Computed values

* MgNi3S4 (P-43m): MACE-MPA-0 (machine-learned potential) (remark: without LO-TO splitting) highest optical phonon frequency at Γ 424 cm⁻¹
* KNbO3 (P4mm), +2% uniaxial strain along [001]: SevenNet-l3i5 (machine-learned potential) (remark: without LO-TO splitting) highest optical phonon frequency at Γ 663 cm⁻¹; vs measured: unstrained KNbO3 (orthorhombic perovskite, Amm2): highest zone-centre phonon 601 cm⁻¹ (ceramic, Raman)
* Ba3Sc2Cu2O5Se2 (No. 139), lattice fixed to that of Ba3Sc2Cu2O5S2: SevenNet-0 (machine-learned potential) (remark: without LO-TO splitting) highest optical phonon frequency at Γ 680 cm⁻¹
* PtS2Cl2 (No. 12), ε_[010] = +1.6%, uniaxial: vdW-DF3-opt2 (remark: without LO-TO splitting) highest optical phonon frequency at Γ 430 cm⁻¹
* Cu6GaGe (No. 187): DFT (PBEsol) (remark: without LO-TO splitting) highest optical phonon frequency at Γ 248 cm⁻¹
* TiZr2Se3S3 (No. 1), lattice fixed to that of HfZr2Se3S3: MACE-MPA-0+D3(BJ) (machine-learned potential) (remark: without LO-TO splitting) highest optical phonon frequency at Γ 300 cm⁻¹
* Zn5S4Te (P3m1): DFT (r2SCAN) (remark: without LO-TO splitting) highest optical phonon frequency at Γ 340 cm⁻¹
* rock salt TaC (No. 225), (110) plane strained biaxially by -1.5%: AM05 (remark: without LO-TO splitting) highest optical phonon frequency at Γ 620 cm⁻¹
* KMnSe2 (No. 119): PET-OMat-S (machine-learned potential) (remark: without LO-TO splitting) highest optical phonon frequency at Γ 245 cm⁻¹
* NaMg4Sb3 (No. 123), P = 2 GPa: DFT (PBEsol) (remark: doubtful: differences from other cells or methods may come from unequal k-meshes, smearings or other settings; without LO-TO splitting) highest optical phonon frequency at Γ 283 cm⁻¹
* rhombohedral Sb2Te3 (No. 166), ε_[1-100] = +0.8%, uniaxial: MACE-MPA-0+D3(BJ) (machine-learned potential) (remark: without LO-TO splitting) highest optical phonon frequency at Γ 173 cm⁻¹; vs measured: unstrained Sb2Te3 (rhombohedral, R-3m): highest zone-centre phonon 165 cm⁻¹ (Raman spectroscopy)
* AuSnSb (No. 198): DFT (PBEsol) (remark: without LO-TO splitting) highest optical phonon frequency at Γ 163 cm⁻¹
* In4Ni4BiSb3 (P-43m): DFT (r2SCAN) (remark: without LO-TO splitting) highest optical phonon frequency at Γ 183 cm⁻¹
* ordered MgS0.25Se0.75 (No. 8): DFT (PBEsol) (remark: without LO-TO splitting) highest optical phonon frequency at Γ 324 cm⁻¹
* PdSnTe4 (No. 12): vdW-DF2 (remark: without LO-TO splitting) highest optical phonon frequency at Γ 152 cm⁻¹
* PbSi6C7 (R3m): DFT (r2SCAN) (remark: without LO-TO splitting) highest optical phonon frequency at Γ 957 cm⁻¹
* Sc2RuNi (No. 123): DFT (r2SCAN) (remark: without LO-TO splitting) highest optical phonon frequency at Γ 330 cm⁻¹
* Ti2GaN (No. 166), P = 5 GPa: DFT (r2SCAN) (remark: without LO-TO splitting) highest optical phonon frequency at Γ 618 cm⁻¹
* Ga2Al3P2Bi3 (No. 160): PET-MAD-S 1.6 (machine-learned potential) (remark: without LO-TO splitting) highest optical phonon frequency at Γ 368 cm⁻¹
* Sc2MnIr2Sn (No. 164): DFT (r2SCAN) (remark: without LO-TO splitting) highest optical phonon frequency at Γ 270 cm⁻¹
* Ca2Mg2Au4AlGa (C222): hybrid DFT (HSE06) (remark: without LO-TO splitting) highest optical phonon frequency at Γ 309 cm⁻¹
* wurtzite MgSe (No. 186), (0001) plane strained biaxially by +2%: r²SCAN+D3(BJ)-ATM (remark: without LO-TO splitting) highest optical phonon frequency at Γ 287 cm⁻¹
* Ba2AsPS6 (No. 146): rev-vdW-DF2 (remark: without LO-TO splitting) highest optical phonon frequency at Γ 585 cm⁻¹
* Mg6SSe2Te3 (Pm), -1.2% biaxial strain in the (100) plane: DFT (PBEsol) (remark: without LO-TO splitting) highest optical phonon frequency at Γ 333 cm⁻¹